Calculated properties

According to GGA-PBE, the (11-20) surface of Al2CS (R3m) (5.2 Å film) (remark: doubtful: the gap is so narrow that the bands may be crossed or inverted) has a calculated band gap of 0.07 eV.

According to GGA-PBE, La2Ni2Pd2Zn3Ge3 (P-3m1, no. 164) has a calculated band gap of 0.00 eV.

At the PBE+D3(BJ) level, a two-dimensional crystal of InGaSe2 (Pm, no. 6) (1-layer) shows a calculated band gap of 1.76 eV.

At the rev-vdW-DF2 level, a two-dimensional crystal of HfSnS4 (P2/m, no. 10) (2 monolayers) shows a calculated band gap of 0.20 eV.

As measured, bulk AlSb (F-43m) has a band gap of 1.6 eV. At the HSE06@PBE level, a (110) slab of cubic AlSb (17.4 Å slab) shows a calculated band gap of 1.20 eV.

According to r²SCAN, a (10-10) slab of PdNi2 (P-3m1, no. 164) (6.9 Å slab) has a calculated band gap of 0.00 eV.

At the HSE06@PBE level, a (11-20) slab of Zn2PI (R3m, no. 160) (4.0 Å slab) shows a calculated band gap of 3.51 eV.

In the lab, SnS2 (P-3m1) shows a band gap of 2.27 eV (monolayer). According to DFT-LDA, a two-dimensional crystal of 1T-SnS2 (2 monolayers) has a calculated band gap of 1.40 eV.

According to HSE06@PBE, a (001) slab of rock salt MgS (12.9 Å slab) has a calculated band gap of 3.83 eV.

At the HSE level, a (11-20) slab of HgZnSe2 (P3m1, no. 156) (8.5 Å slab) shows a calculated band gap of 1.99 eV.

In experiments on bulk TiO2 (phase not stated), the band gap is 3.0 eV (298 K). At the HSE level, a (010) slab of TiO2 (Pnma, no. 62) (3.7 Å slab) shows a calculated band gap of 5.11 eV.

According to DFT-LDA, a (010) thin film of FeTe2 (≈9 Å thick, Te → Se substitution at the outermost Te sites) has a calculated band gap of 0.00 eV.